DFT results

At the r²SCAN's bands fitted to HSE06's (with spin-orbit coupling) level, orthorhombic Ag2GeS3 (Cmc2_1) shows an electronic band gap used (HSE06 hybrid functional, spin-orbit effects included) of 1.76 eV.
At the HSE level, calcite-type AlBO3 shows a calculated Eg^dir of 8.08 eV.
According to r²SCAN, monoclinic Rb2Zn2O3 (P2_1/c) (remark: without LO-TO splitting) has a highest Γ-point phonon frequency of 568 cm-1.
According to r²SCAN+rVV10, the (10-14) surface of NaDyS2 (R-3m) (remark: 4f levels left out) has an IP of 5.42 eV.
At the AMSET without the carriers' screening of phonons (r²SCAN's bands fitted to HSE06's, with spin-orbit coupling) level, lapieite (CuNiSbS3) shows a relative contribution of polar optical phonons to electron scattering in the pure crystal at 600 K of 89 %, an n-type power factor anisotropy at 600 K (AMSET, best-axis peak over worst-axis value at the same doping) of 2.1, a peak n-type thermoelectric power factor S²σ at 600 K along the most favorable axis, from AMSET of 36.5 μW/(cm K²), an n-type electrical conductivity from AMSET at a carrier density of 10¹⁹ cm⁻³ and T = 600 K of 10 S/cm and a μe (n = 10¹⁹ cm⁻³, 600 K, AMSET) of 6 cm²/(V s).
At the GGA-PBEsol level, tetragonal Nb4CoGe (P4/mcc) shows a modulus of rigidity (G) of 104 GPa and a Young modulus of 265 GPa.
At the rev-vdW-DF2 level, trigonal Li2ZrN2 (P-3m1) shows a ΔEf of -1.28 eV atom⁻¹.
At the TASK level, clinohedrite (CaZnSiO4·H2O) shows a calculated band gap of 5.81 eV.
According to r²SCAN, orthorhombic NdCrB4 (Pbam) has a mass density of 6.29 g/cc, a decomposition energy (negative if stable) of -27 meV/atom and a N(EF) of 0.05 per eV per atom.
At the Boltzmann equation in r²SCAN+rVV10 level, tetragonal AgCdAlTe3 (I-42d) (temperature: 300) shows an average κL at 300 K (BTE, r2SCAN) of 1.58 W/m-K, a lowest principal lattice thermal conductivity at 300 K from the phonon Boltzmann equation with r2SCAN force constants of 1.38 W/m-K, a highest-to-lowest directional ratio of lattice thermal conductivity κl at 300 K obtained by solving the BTE with r2SCAN force constants of 1.22, an average relative linewidth ⟨Γ/ω⟩ at 300 K from the r2SCAN phonon Boltzmann equation of 2.92 % and a ratio of coherence conductivity κc to total lattice thermal conductivity κL at 300 K (BTE with the r2SCAN functional) of 8.26 %.
At the r²SCAN level, rhombohedral ZnAlSbTe (R3m) shows a κ_lat along the a axis at 300 K from the phonon Boltzmann equation in r2SCAN of 16.05 W/m-K, a component of the lattice thermal conductivity tensor along b at 300 K (DFT-r2SCAN, BTE) of 16.05 W/m-K, a lattice thermal conductivity κL in the c direction at 300 K from the phonon BTE with the r2SCAN functional of 14.43 W/m-K, a phonon mean free path at which the normalized cumulative κL reaches 0.5 (BTE with r2SCAN, T = 300 K) of 91.8 nm, a Tr(κL)/3 of the isotopically pure material at 300 K (BTE, r2SCAN functional) of 16.13 W/m-K and a proportion of the scattering of heat-conducting phonons due to four-phonon processes at 300 K with the r²SCAN meta-GGA of 15 %.
At the r²SCAN level, hexagonal ordered ScSb0.5P0.5 (P6_3/mmc) shows a B0 of 85 GPa.
Experiment gives Mn3WO6 (Ni3TeO6-type, R3) an ordered moment of 4.2 μB (for Mn, 5 K, neutron powder diffraction). At the r²SCAN+U+rVV10 level, rhombohedral Mn3WO6 (R-3) (remark: the magnetic order is undecided) shows a site magnetic moment (max.) of 4.13 μ_B, a magnetization of 0.00 T and a min(E_non-FM) − EFM of -15 meV per magnetic atom.
According to r²SCAN, Ba5YO6 (C2/m) has a width of the transparency window above the lowest plasmon of 2.82 eV, a hyperbolic bandwidth of 0.00 eV, a chroma √(a*² + b*²) of 16, a CIE 1976 lightness (L*) of 24, an a* of -2 and a b* of -16.
At the r²SCAN level, hexagonal Sr5Al6 (P-6m2) shows a B0 of 37 GPa.
According to Boltzmann equation in r²SCAN, wurtz-stannite AgCd2GaS4 (temperature: 500) has an average κL at 500 K (BTE, r2SCAN) of 1.06 W/m-K, a lowest principal lattice thermal conductivity at 500 K from the phonon Boltzmann equation with r2SCAN force constants of 1.01 W/m-K, a highest-to-lowest directional ratio of lattice thermal conductivity κl at 500 K obtained by solving the BTE with r2SCAN force constants of 1.11, an average relative linewidth ⟨Γ/ω⟩ at 500 K from the r2SCAN phonon Boltzmann equation of 4.37 % and a ratio of coherence conductivity κc to total lattice thermal conductivity κL at 500 K (BTE with the r2SCAN functional) of 13.41 %.
According to r²SCAN+rVV10, CsAgThS3 (Cmcm) has a mass density of 5.55 g/cc, a decomposition energy (negative if stable) of -29 meV/atom and a cohesive energy (E_coh) of 4.92 eV atom⁻¹.
At the HSE06+D3 level, orthorhombic Ag2GeSeS2 (Cmc2_1) shows a ΔEf of -0.26 eV atom⁻¹.
According to r²SCAN, hexagonal CaPt5 (P6/mmm) has a net spin moment of 0.00 μ_B/atom.
At the r²SCAN level, a (112)-oriented tetragonal Ca5Hg3 surface (I4/mcm) shows a specific surface energy of 0.60 J/m2.
According to r²SCAN, trigonal Sr5Nb4O15 (P-3m1) has a modulus of rigidity (G) of 57 GPa and a Young modulus of 150 GPa.
According to r²SCAN+U with the gap of HSE06, with independent particles, Sr2V3O9 (Cc) (gap: HSE06, wavelength: 193, period: 100, width: 30, height: 127) has a 193 nm refractive index (RI) of the film of 2.29 and a k (film, λ = 193 nm) of 1.10.
According to r²SCAN+rVV10, a (110)-oriented tetragonal Cs2CuO2 surface (I4/mmm) has a specific surface energy of 0.24 J/m2.
At the r²SCAN+rVV10 level, tetragonal KLiZnS2 (I-4m2) shows a volume of 20.1 Å³ per atom.